DFT results

Q: What does hybrid DFT (HSE06) give for Ca2PtSe (space group P4/mmm, no. 123)?
A: The calculated smallest direct gap is 1.567 eV.

Task: estimate the DFT (r2SCAN) result for GaIn5P4Sb2 (space group C222, no. 21) (+1% axial strain in the [010] direction).
Answer: calculated smallest direct gap 0.330 eV

Q: What does DFT (r2SCAN) give for cubic Pb2ScNbO6 (space group Fm-3m)?
A: The calculated smallest direct gap is 3.073 eV.
In experiments on Pb2ScNbO6 (alloy, Pm-3m), the band gap is 3.2 eV (optical absorption edge).

Task: estimate the hybrid DFT (HSE06) result for ordered Mg0.5Zn0.5O (space group P4/nmm, no. 129).
Answer: calculated smallest direct gap 4.741 eV
In experiments on Mg0.5Zn0.5O (alloy, P63mc), the band gap is 4.5 eV (film).

Q: What does rSCAN give for S3Se2TeZn6 (space group P3m1, no. 156) (biaxially strained by +1.5% in the (0001) plane, cell otherwise fixed)?
A: The calculated smallest direct gap is 0.737 eV.

Task: estimate the HISS+SOC result for BaO3Sb (space group R-3, no. 148).
Answer: calculated smallest direct gap 3.443 eV
When BaO3Sb (breathing-distorted cubic perovskite, Fm-3m) is measured, the smallest direct gap is 2.54 eV (powder, 300 K, diffuse reflectance spectroscopy).

Q: What does PBE0 give for CaN2SrZn (space group I4mm, no. 107)?
A: The calculated smallest direct gap is 2.398 eV.

Task: estimate the evGW@r2SCAN result for hexagonal CrSi2 (at p = 15 GPa).
Answer: calculated smallest direct gap 0.933 eV
In the lab, CrSi2 (P6222) at ambient pressure shows a smallest direct gap of 0.67 eV (optical absorption).

Task: estimate the MGGAC result for 4H-SZn (-0.8% axial strain in the [0001] direction).
Answer: calculated smallest direct gap 3.400 eV
In the lab, unstrained SZn (4H, P63mc) shows a band gap of 3.85 eV.

Task: estimate the DFT-PBEsol result for BeTe (space group F-43m, no. 216) (-2.25% axial strain in the [110] direction).
Answer: calculated smallest direct gap 3.323 eV
Experiment gives unstrained BeTe (zinc blende, F-43m) a smallest direct gap of 4.1 eV (300 K, optical reflection).

Q: What does M06-SX give for AgBaFSe (space group P4/nmm, no. 129) (+3% [100] uniaxial strain, lateral dimensions fixed)?
A: The calculated smallest direct gap is 2.237 eV.

Q: What does hybrid DFT (HSE06) give for O2Si (space group C222_1, no. 20) (strained +1.2% in shear between [100] and [010])?
A: The calculated smallest direct gap is 7.520 eV.
Experiment gives unstrained O2Si (P42/mnm) an optical gap of 8.75 eV (single crystal, 290 K, optical absorption threshold).